Simulation summary

Hf₂ZrTiN₄ (P4mm) by SevenNet-l3i5 (machine-learned potential) => average volume per atom 11.4 Å^3/atom
WMo (P4/nmm) by PBE => average volume per atom 16.0 Å^3/atom
MgAgAs-type hafnium nickel tin by LDA => average volume per atom 17.8 Å^3/atom [experimental value: volume = 18.76 Å³/atom (diffraction)]
B2NP (I-42d), +1.5% biaxial strain in the (110) plane by SevenNet-0 (machine-learned potential) => average volume per atom 8.6 Å^3/atom